Calculations on In2O3 in Pbca with HSE06@PBE yield a calculated widest DOS gap near the Fermi level E_F of 2.573 eV and a calculated E_LUMO − E_HOMO of 2.573 eV. When In2O3 (Ia-3) is measured, the band gap is 2.8 eV (indirect).
Calculations on ScGe2SbTe5 in P3m1 with DFT (LDA) yield a calculated widest DOS gap near the Fermi level E_F of 0.419 eV and a calculated E_LUMO − E_HOMO of 0.419 eV.
With DFT (LDA), we obtain for 4H-SiC in P63mc a calculated widest DOS gap near the Fermi level E_F of 2.241 eV and a calculated E_LUMO − E_HOMO of 2.241 eV. Experiment gives SiC (P63mc) a band gap of 3.28 eV (4H).
With DFT (LDA), we obtain for LiNbO3-type ZnTiO3 in R3c a calculated widest DOS gap near the Fermi level E_F of 2.855 eV and a calculated E_LUMO − E_HOMO of 2.855 eV. In the lab, ZnTiO3 (R-3) shows a band gap of 3.06 eV.
Calculations on MgCdF4 in Cmmm (under +1.5% of biaxial strain in the (010) plane ({110} on the underlying tetragonal axes)) with DFT-PBEsol yield a calculated widest DOS gap near the Fermi level E_F of 3.953 eV and a calculated E_LUMO − E_HOMO of 3.953 eV.
Calculations on Cd3SSeTe in P3m1 with DFT-r2SCAN yield a calculated widest DOS gap near the Fermi level E_F of 0.434 eV and a calculated E_LUMO − E_HOMO of 0.434 eV.
With HSE06@PBE, we obtain for Cd5HgS6 in Pm a calculated widest DOS gap near the Fermi level E_F of 1.687 eV and a calculated E_LUMO − E_HOMO of 1.687 eV.
Calculations on a neutral missing O atom in Cu2O in Pn-3m (cell size N_atoms = 24) with DFT-r2SCAN yield a calculated widest DOS gap near the Fermi level E_F of 1.117 eV and a calculated E_LUMO − E_HOMO of 1.117 eV. When undoped Cu2O (Pn-3m) is measured, the band gap is 2.2 eV (direct).
With HSE06@PBE, we obtain for AlGa2N3 in P3m1 a calculated widest DOS gap near the Fermi level E_F of 3.431 eV and a calculated E_LUMO − E_HOMO of 3.431 eV. Measurements on AlGa2N3 (alloy, P63mc) find a band gap of 4.09 eV (film, photoluminescence peak).
Calculations on WSe2 in P63/mmc (under -4.5% of biaxial strain in the (0001) plane) with DFT-PBEsol yield a calculated widest DOS gap near the Fermi level E_F of 0.704 eV and a calculated E_LUMO − E_HOMO of 0.704 eV. In the lab, WSe2 (P63/mmc) shows a band gap of 1.2 eV (n-type).
With DFT-r2SCAN, we obtain for neutral interstitial O in rutile SnO2 (+3% biaxial strain in the (001) plane, 24-atom supercell) a calculated widest DOS gap near the Fermi level E_F of 1.095 eV and a calculated E_LUMO − E_HOMO of 1.095 eV. Experimentally, SnO2 (P42/mnm) has a band gap of 3.5 eV (n-type electrode).
Calculations on ScHO2 in Cmc21 with DFT-r2SCAN yield a calculated widest DOS gap near the Fermi level E_F of 5.076 eV and a calculated E_LUMO − E_HOMO of 5.076 eV.